First-principles data

rVV10 run on ordered TaSnS₃.₅Se₀.₅ (space group No. 156), +0.75% [11-20] uniaxial strain finished: near-Fermi-level density of states (DOS, window half-width ≈ 0.4 eV) = 0.353 states/eV per atom, energy relative to the unstrained structure = 0.454 meV per atom, uniaxial stress (tension positive) = 0.850 GPa
RPA@r²SCAN run on Tl₂AlH₅ (space group No. 123) finished: ΔHf = 0.16 eV atom⁻¹
r²SCAN run on CsLiTeCl₆ (space group No. 149) finished: cell parameter a = 6.654 Å, unit-cell parameter c = 7.885 Å, density = 2.637 g/cc, mean nearest-neighbour (NN) spacing = 2.665 Å, mean nearest-neighbour (NN) distance of chlorine for a coordination number of 2 = 2.571 Å
HSE run on BaCaP2As2 (space group P-1) (remark: doubtful: it includes the strain energy of another functional's geometry) finished: mixing energy relative to BaPAs and CaPAs in the P21/m structure = 38.83 meV per atom
WC run on pyrite-type MgSe2 (space group Pa-3) (remark: doubtful: it includes the strain energy of another functional's geometry) finished: E − E(Pnnm) = -45.88 meV per atom
GGA-PBEsol run on Ti₃Mo₃Au₂ (space group No. 155) finished: lowest zone-centre optic mode frequency (negative when imaginary) = 79.20 cm^-1
DFT-LDA run on CuO (space group No. 131), uniaxial [001] strain of +2.4%, laterally clamped finished: near-Fermi-level density of states (DOS, window half-width ≈ 0.2 eV) = 0.559 states/eV per atom, Fermi-surface average of vF = 3.002 10⁵ m/s, energy relative to the unstrained structure = 7.007 meV per atom, uniaxial stress (tension positive) = 9.291 GPa
r²SCAN run on ZnN6 (space group C2), +1% uniaxial strain along [100] finished: cell parameter a = 11.07 Å, unit-cell parameter b = 5.601 Å, density = 2.511 g/cc, mean nearest-neighbour (NN) spacing = 1.279 Å, maximum distance from N to its first-shell neighbors = 1.222 Å, mean transverse normal strain = -0.377 %
SCAN run on KGaTe₂ (space group No. 140) finished: computed minimum direct band gap = 1.240 eV
GGA-PBEsol run on CoSnO₂ (space group No. 194) (remark: without LO-TO splitting) finished: highest-frequency Γ mode without LO–TO splitting = 557 cm^-1
GGA-PBEsol run on TiTaHfRu3 (space group P3m1) (remark: without LO-TO splitting) finished: highest-frequency Γ mode without LO–TO splitting = 232 cm^-1
r²SCAN+D3(BJ) run on fcc Ir (space group Fm-3m), -0.75% uniaxial strain along [111] finished: near-Fermi-level density of states (DOS, window half-width ≈ 0.2 eV) = 0.869 states/eV per atom, Fermi-surface average of vF = 8.242 10⁵ m/s, unscreened plasma energy averaged over polarisation directions = 10.92 eV, basal-plane Drude plasma energy ħω_p = 10.92 eV, c-axis Drude plasma frequency = 10.92 eV, directionally averaged resistivity–mean free path product = 3.705 10⁻¹⁶ Ω m² [measured: Ir (Fm-3m): product of resistivity and mean free path 3.8 10⁻¹⁶ Ω m² (film, 295 K, by Fuchs' model, Fuchs-Sondheimer fit of resistivity against thickness)]